Calculated properties

Ba2PbAs2O8 (R-3m, no. 166) | DFT (r2SCAN) | volume 15 Å³/atom
GaZnNiMn3 (P3m1, no. 156) | DFT (r2SCAN) | volume 14 Å³/atom
Co2LiGe4 (R-3m, no. 166) | DFT (r2SCAN) | volume 13 Å³/atom
LiRbSe (P4/nmm, no. 129) | DFT-PBE | volume 27 Å³/atom
Pb2BF6I (Cm, no. 8) | optB86b-vdW | volume 18 Å³/atom
Sc2VMo2C5 (P63/mmc) | DFT (r2SCAN) | volume 11 Å³/atom
Fe3MgAs2 (P4mm, no. 99) | DFT (r2SCAN) | volume 15 Å³/atom
BiEu2O4Cl (P4mm, no. 99) | r2SCAN+rVV10 | volume 17 Å³/atom
GdRu4Ge4Sb2 (I-42m) | DFT (r2SCAN) | volume 19 Å³/atom
ZnPtScLu (P4/nmm, no. 129) | DFT (r2SCAN) | volume 19 Å³/atom
RbSbF6 (P63mc, no. 186) | DFT-PBE | volume 33 Å³/atom
A15 PbNb3 | DFT-PBE | volume 19 Å³/atom [lab value: volume = 18.96 Å³/atom (diffraction)]
NiNbP (P-62m, no. 189) | DFT (r2SCAN) | volume 13 Å³/atom
cubic BiLi3 | DFT (r2SCAN) | volume 19 Å³/atom
Ra3Fe4CrO12 (C2) | r2SCAN+U | volume 17 Å³/atom
RbNb2O4 (Pmm2) | DFT (r2SCAN) | volume 15 Å³/atom